Simulation summary

| Compound | Space group | Case | measured | Theory | Remark | Result |
|---|---|---|---|---|---|---|
| Ba4CuO5 | P21/m | - | - | DFT-r2SCAN | - | crystal density 5.42 g/cm^3; formation energy ΔEcp relative to the most competing phases 45 meV atom⁻¹; crystal binding energy relative to isolated atoms 5.00 eV atom⁻¹ |
| PbF3 | P42/mcm | - | - | DFT-r2SCAN | - | bulk modulus K 62 GPa |
| Ba3CdTiN4 | P4/nmm, tetragonal | no spin | - | DFT-r2SCAN | - | heat of formation -0.91 eV atom⁻¹ |
| PbI2 | I4/mcm | - | - | DFT-PBE | - | magnetic moment 0.00 Bohr magnetons per atom |
| Na2BeSiO4 | C2221 | - | Na2BeSiO4 (Pca21): volume = 10.51 Å³/atom (diffraction) | DFT-r2SCAN | - | volume 10.7 Å³ per atom |
| CsBaFe4As4 | P4/mmm, tetragonal | - | - | DFT-r2SCAN | - | crystal density 5.75 g/cm^3; formation energy ΔEcp relative to the most competing phases 9 meV atom⁻¹; crystal binding energy relative to isolated atoms 3.81 eV atom⁻¹; DOS at EF 0.58 per eV per atom |
| NiVO3 | Cc, monoclinic | - | - | r2SCAN+U | - | volume 9.9 Å³ per atom |
| Li2Zr3Ge3 | P63/mcm, hexagonal | no spin | - | DFT-r2SCAN | - | heat of formation -0.63 eV atom⁻¹ |
| Mn5Ni3As4 | Pm, monoclinic | - | - | DFT-r2SCAN | - | volume 14.3 Å³ per atom |
| TiNbO2 | R-3m | - | - | DFT-r2SCAN | - | heat of formation -2.48 eV atom⁻¹ |
| GdY3O6 | P-1, triclinic | - | - | DFT-PBE | - | crystal density 5.61 g/cm^3; formation energy ΔEcp relative to the most competing phases 24 meV atom⁻¹; crystal binding energy relative to isolated atoms 7.02 eV atom⁻¹ |
| double perovskite La2MgSnO6 | - | - | - | DFT-PBE | - | crystal density 6.42 g/cm^3; formation energy ΔEcp relative to the most competing phases 11 meV atom⁻¹; crystal binding energy relative to isolated atoms 5.97 eV atom⁻¹ |
| NbSe2Cl2 | P-1, triclinic | - | - | DFT-HSE06 | - | computed band gap 1.87 eV |
| O4N3H9S2 | P1, triclinic | - | - | r2SCAN+D4 | - | crystal density 1.81 g/cm^3; formation energy ΔEcp relative to the most competing phases 149 meV atom⁻¹ |
| monoclinic lithium metaborate | - | - | density = 2.18 g/cm³ | r2SCAN+rVV10 | - | crystal density 2.27 g/cm^3; crystal binding energy relative to isolated atoms 5.97 eV atom⁻¹ |
| MnFe2P | I-4, tetragonal | - | - | DFT-r2SCAN | - | crystal density 6.88 g/cm^3; formation energy ΔEcp relative to the most competing phases 76 meV atom⁻¹; crystal binding energy relative to isolated atoms 4.31 eV atom⁻¹; DOS at EF 0.51 per eV per atom |
| ScAuIn | P-62m, hexagonal | - | - | DFT-r2SCAN | - | bulk modulus K 104 GPa |
| xifengite (Fe5Si3) | - | - | density = 6.55 g/cm³ (hexagonal) | DFT-PBE | - | crystal density 6.64 g/cm^3; formation energy ΔEcp relative to the most competing phases 37 meV atom⁻¹; crystal binding energy relative to isolated atoms 5.16 eV atom⁻¹; DOS at EF 0.71 per eV per atom |
| MnOF2·2H2O | C2/m, monoclinic | - | - | r2SCAN+rVV10 | - | computed band gap 1.49 eV |
| Cs3Pt2 | R-3c, rhombohedral | - | - | r2SCAN+rVV10 | - | crystal density 8.40 g/cm^3; formation energy ΔEcp relative to the most competing phases 17 meV atom⁻¹; crystal binding energy relative to isolated atoms 3.04 eV atom⁻¹; DOS at EF 0.09 per eV per atom |
| Rb2PtF6 | P-3m1 | - | - | r2SCAN+rVV10 | - | crystal density 5.66 g/cm^3; crystal binding energy relative to isolated atoms 3.88 eV atom⁻¹ |
| Ti2O3F | Amm2 | - | - | DFT-r2SCAN | - | formation energy ΔEcp relative to the most competing phases 26 meV atom⁻¹; DOS at EF 0.50 per eV per atom |
| zircon-type scandium orthoarsenate | - | - | - | DFT-PBE | - | bulk modulus K 140 GPa |
| UAsS | I4/mmm, tetragonal | - | UAsS (P4/nmm): saturation moment per atom = 0.39 μB (4.2 K, spontaneous moment from easy-axis magnetisation) | r2SCAN+rVV10 | the magnetic order is undecided | magnetic moment 0.86 Bohr magnetons per atom |